Zr6SiAs2 (P-62m) by PET-OMAD-S (machine-learned potential) => isotropic shear modulus μ (Hill approximation) 60.03 GPa, Young's modulus E in the Hill approximation 154.5 GPa, C11 201.9 GPa, C12 84.76 GPa, C13 87.65 GPa, C33 168.4 GPa
rhombohedral Na<sub>4</sub>SrAs<sub>2</sub> (sodium strontium arsenide) (R-3m) by PET-MAD-S 1.6 (machine-learned potential) => isotropic shear modulus μ (Hill approximation) 18.27 GPa, Young's modulus E in the Hill approximation 45.16 GPa, C11 59.86 GPa, C12 22.11 GPa, C13 12.48 GPa, C33 46.80 GPa
cubic Bi<sub>12</sub>HfO<sub>20</sub> (bismuth hafnium oxide) (I23) by MACE-MPA-0 (machine-learned potential) => isotropic shear modulus μ (Hill approximation) 25.71 GPa, Young's modulus E in the Hill approximation 64.69 GPa, C11 95.56 GPa, C12 19.13 GPa, C44 19.62 GPa, isotropic Poisson ratio (VRH) 0.258
tetragonal YIn<sub>2</sub>AlN<sub>4</sub> (yttrium indium aluminum nitride) (I4/mmm) by MACE-MPA-0 (machine-learned potential) => isotropic shear modulus μ (Hill approximation) 93.98 GPa, Young's modulus E in the Hill approximation 239.0 GPa, C11 253.1 GPa, C12 110.7 GPa, C13 133.1 GPa, C33 331.4 GPa
monoclinic V<sub>3</sub>Hf<sub>2</sub>Ta<sub>3</sub>C<sub>8</sub> (vanadium hafnium tantalum carbide) (P2/m) by MACE-MPA-0 (machine-learned potential) => isotropic shear modulus μ (Hill approximation) 200.0 GPa, Young's modulus E in the Hill approximation 495.5 GPa, isotropic Poisson ratio (VRH) 0.239, longitudinal sound velocity v<sub>l</sub> (polycrystalline) 7.221 km/s, transverse wave speed c<sub>T</sub> in a polycrystalline solid 4.231 km/s, Debye characteristic temperature from elastic data 634.4 K
AuAgF6 (P3) by SevenNet-l3i5+D3(BJ) (machine-learned potential) (remark: doubtful: it relaxed to a cell whose proportions differ from the given one's by over 8%) => isotropic shear modulus μ (Hill approximation) 10.16 GPa, Young's modulus E in the Hill approximation 26.12 GPa, maximum phonon frequency at Γ (simulation cell) 496.9 1/cm, energy relative to the R-3 ordering 24.66 meV per atom, isotropic Poisson ratio (VRH) 0.286, longitudinal sound velocity v<sub>l</sub> (polycrystalline) 2.433 km/s
orthorhombic Cu<sub>2</sub>SnSeTe<sub>2</sub> (Cmc2<sub>1</sub>) by SevenNet-0 (machine-learned potential) => isotropic shear modulus μ (Hill approximation) 8.87 GPa, Young's modulus E in the Hill approximation 24.94 GPa, isotropic Poisson ratio (VRH) 0.406, longitudinal sound velocity v<sub>l</sub> (polycrystalline) 3.117 km/s, transverse wave speed c<sub>T</sub> in a polycrystalline solid 1.239 km/s, Debye characteristic temperature from elastic data 138.0 K
Sn7Ge4Si (P3m1) by PET-OMat-S (machine-learned potential) => isotropic shear modulus μ (Hill approximation) 23.77 GPa, Young's modulus E in the Hill approximation 59.93 GPa, C11 75.80 GPa, C12 25.25 GPa, C13 21.99 GPa, C33 86.01 GPa
cubic PdTe<sub>2</sub> (palladium telluride) (Pa-3) by DFT-PBEsol => isotropic shear modulus μ (Hill approximation) 28.27 GPa, Young's modulus E in the Hill approximation 76.96 GPa, C11 131.4 GPa, C12 73.03 GPa, C44 27.68 GPa, isotropic Poisson ratio (VRH) 0.361
trigonal LiMnIrO<sub>6</sub> (lithium manganese iridium oxide) (P-31c) by PET-OMat-S (machine-learned potential) => isotropic shear modulus μ (Hill approximation) 30.71 GPa, Young's modulus E in the Hill approximation 78.15 GPa, maximum phonon frequency at Γ (simulation cell) 657.7 1/cm, energy relative to the P312 ordering 0.033 meV per atom, isotropic Poisson ratio (VRH) 0.272, longitudinal sound velocity v<sub>l</sub> (polycrystalline) 4.128 km/s
wurtzite HgSe (P6<sub>3</sub>mc) by DFT-r2SCAN => isotropic shear modulus μ (Hill approximation) 13.28 GPa, Young's modulus E in the Hill approximation 36.58 GPa, C11 68.46 GPa, C12 44.23 GPa, C13 35.20 GPa, C33 79.80 GPa [measured: HgSe (F-43m): shear modulus = 14.8 GPa (isotropic average of measured elastic constants)]
rhombohedral HfMoCN (R3m) by PET-MAD-S 1.6 (machine-learned potential) => isotropic shear modulus μ (Hill approximation) 120.0 GPa, Young's modulus E in the Hill approximation 313.1 GPa, C11 421.5 GPa, C12 190.6 GPa, C13 191.9 GPa, C33 415.6 GPa
rhombohedral Pb<sub>3</sub>MgSe<sub>4</sub> (lead magnesium selenide) (R-3m) by GFN1-xTB (tight binding) => isotropic shear modulus μ (Hill approximation) 31.22 GPa, Young's modulus E in the Hill approximation 82.99 GPa, C11 113.7 GPa, C12 57.92 GPa, C13 68.45 GPa, C33 113.0 GPa
tetragonal ScMn<sub>2</sub>Al<sub>5</sub> intermetallic (I4/mmm) by PET-OMat-S (machine-learned potential) => isotropic shear modulus μ (Hill approximation) 75.25 GPa, Young's modulus E in the Hill approximation 181.4 GPa, isotropic Poisson ratio (VRH) 0.206, longitudinal sound velocity v<sub>l</sub> (polycrystalline) 7.182 km/s, transverse wave speed c<sub>T</sub> in a polycrystalline solid 4.372 km/s, Debye characteristic temperature from elastic data 579.5 K
orthorhombic HfNbMn<sub>3</sub>Ge<sub>4</sub> (hafnium niobium manganese germanide) (Fmm2) by MACE-MPA-0 (machine-learned potential) => isotropic shear modulus μ (Hill approximation) 71.89 GPa, Young's modulus E in the Hill approximation 180.9 GPa, isotropic Poisson ratio (VRH) 0.258, longitudinal sound velocity v<sub>l</sub> (polycrystalline) 4.969 km/s, transverse wave speed c<sub>T</sub> in a polycrystalline solid 2.837 km/s, Debye characteristic temperature from elastic data 380.5 K
Mg2GaBiO6 (R3) by DFT-r2SCAN => isotropic shear modulus μ (Hill approximation) 86.36 GPa, Young's modulus E in the Hill approximation 220.5 GPa, C11 293.8 GPa, C12 118.9 GPa, C13 97.50 GPa
cubic NbIrPb intermetallic (F-43m) by DFT-r2SCAN => isotropic shear modulus μ (Hill approximation) 60.26 GPa, Young's modulus E in the Hill approximation 161.9 GPa, C11 253.8 GPa, C12 131.5 GPa, C44 59.67 GPa
YbI2 (Pnma) by CHGNet 0.3.0 (machine-learned potential) => isotropic shear modulus μ (Hill approximation) 5.39 GPa, Young's modulus E in the Hill approximation 14.19 GPa, isotropic Poisson ratio (VRH) 0.318, longitudinal sound velocity v<sub>l</sub> (polycrystalline) 1.835 km/s, transverse wave speed c<sub>T</sub> in a polycrystalline solid 0.949 km/s, Debye characteristic temperature from elastic data 92.86 K
LiLa2AgO2Te2 (P-4m2) by MACE-MPA-0 (machine-learned potential) => isotropic shear modulus μ (Hill approximation) 26.64 GPa, Young's modulus E in the Hill approximation 69.24 GPa, C11 108.8 GPa, C12 37.40 GPa, C13 39.54 GPa, C33 74.70 GPa
tetragonal RbKBa<sub>2</sub>P<sub>2</sub> (rubidium potassium barium phosphide) (P-4m2) by PET-OMat-S (machine-learned potential) => isotropic shear modulus μ (Hill approximation) 8.08 GPa, Young's modulus E in the Hill approximation 21.76 GPa, C11 34.41 GPa, C12 23.27 GPa, C13 13.07 GPa, C33 44.19 GPa
trigonal CaScMn<sub>2</sub>Ge<sub>2</sub> (calcium scandium manganese germanide) (P-3m1) by MACE-MPA-0 (machine-learned potential) => isotropic shear modulus μ (Hill approximation) 40.75 GPa, Young's modulus E in the Hill approximation 97.83 GPa, C11 141.3 GPa, C12 44.03 GPa, C13 15.47 GPa, C33 83.07 GPa
monoclinic La<sub>6</sub>SbBi<sub>5</sub> (C2/m) by MACE-MPA-0 (machine-learned potential) => isotropic shear modulus μ (Hill approximation) 30.60 GPa, Young's modulus E in the Hill approximation 75.69 GPa, isotropic Poisson ratio (VRH) 0.237, longitudinal sound velocity v<sub>l</sub> (polycrystalline) 3.438 km/s, transverse wave speed c<sub>T</sub> in a polycrystalline solid 2.019 km/s, Debye characteristic temperature from elastic data 200.2 K
cubic Ti<sub>6</sub>CoPd intermetallic (Pm-3) by MACE-MPA-0 (machine-learned potential) => isotropic shear modulus μ (Hill approximation) 38.10 GPa, Young's modulus E in the Hill approximation 104.4 GPa, C11 177.2 GPa, C12 112.8 GPa, C44 42.61 GPa, isotropic Poisson ratio (VRH) 0.370
monoclinic Li<sub>2</sub>Ga<sub>2</sub>O<sub>3</sub>Te (C2) by DFT-PBEsol => isotropic shear modulus μ (Hill approximation) 13.46 GPa, Young's modulus E in the Hill approximation 37.27 GPa, isotropic Poisson ratio (VRH) 0.385, longitudinal sound velocity v<sub>l</sub> (polycrystalline) 4.243 km/s, transverse wave speed c<sub>T</sub> in a polycrystalline solid 1.837 km/s
W3RuS4 (P-1) by MACE-MPA-0 (machine-learned potential) => isotropic shear modulus μ (Hill approximation) 48.98 GPa, Young's modulus E in the Hill approximation 131.9 GPa, isotropic Poisson ratio (VRH) 0.347, longitudinal sound velocity v<sub>l</sub> (polycrystalline) 4.546 km/s, transverse wave speed c<sub>T</sub> in a polycrystalline solid 2.203 km/s, Debye characteristic temperature from elastic data 292.1 K
orthorhombic Sr<sub>3</sub>As<sub>2</sub> (strontium arsenide) (Immm) by PET-OMat-S (machine-learned potential) => isotropic shear modulus μ (Hill approximation) 9.99 GPa, Young's modulus E in the Hill approximation 26.34 GPa, total-energy difference E − E_P-3m1 72.13 meV per atom, isotropic Poisson ratio (VRH) 0.318, longitudinal sound velocity v<sub>l</sub> (polycrystalline) 3.341 km/s, transverse wave speed c<sub>T</sub> in a polycrystalline solid 1.725 km/s
MoCoSi (P4/nmm) by PET-OMat-S (machine-learned potential) => isotropic shear modulus μ (Hill approximation) 117.3 GPa, Young's modulus E in the Hill approximation 301.3 GPa, total-energy difference E − E_Pnma 72.28 meV per atom, isotropic Poisson ratio (VRH) 0.284, longitudinal sound velocity v<sub>l</sub> (polycrystalline) 6.998 km/s, transverse wave speed c<sub>T</sub> in a polycrystalline solid 3.844 km/s
triclinic CuPS<sub>3</sub> (P-1) by PET-MAD-S 1.6 (machine-learned potential) => isotropic shear modulus μ (Hill approximation) 11.17 GPa, Young's modulus E in the Hill approximation 28.91 GPa, maximum phonon frequency at Γ (simulation cell) 607.5 1/cm, total energy with respect to the C2/m configuration with 57% unlike-atom pairs 100.7 meV per atom, isotropic Poisson ratio (VRH) 0.294, longitudinal sound velocity v<sub>l</sub> (polycrystalline) 3.680 km/s
tetragonal SmCoGa intermetallic (P4/nmm) by PET-OMat-S (machine-learned potential) => isotropic shear modulus μ (Hill approximation) 24.97 GPa, Young's modulus E in the Hill approximation 65.13 GPa, C11 119.1 GPa, C12 36.19 GPa, C13 36.89 GPa, C33 63.23 GPa
Ti6PdPt (Pm-3) by MACE-MPA-0 (machine-learned potential) => isotropic shear modulus μ (Hill approximation) 58.92 GPa, Young's modulus E in the Hill approximation 158.2 GPa, C11 232.6 GPa, C12 135.3 GPa, C44 66.97 GPa, isotropic Poisson ratio (VRH) 0.343
Pd2TeSe6 (P-31m) by DFT-PBEsol => isotropic shear modulus μ (Hill approximation) 27.02 GPa, Young's modulus E in the Hill approximation 72.28 GPa, C11 124.7 GPa, C12 56.44 GPa, C13 60.69 GPa, C33 79.88 GPa
tetragonal In<sub>4</sub>AsSb<sub>3</sub> (I-42m) by DFT-r2SCAN => isotropic shear modulus μ (Hill approximation) 23.66 GPa, Young's modulus E in the Hill approximation 60.66 GPa, C11 67.60 GPa, C12 35.85 GPa, C13 35.90 GPa, C33 67.16 GPa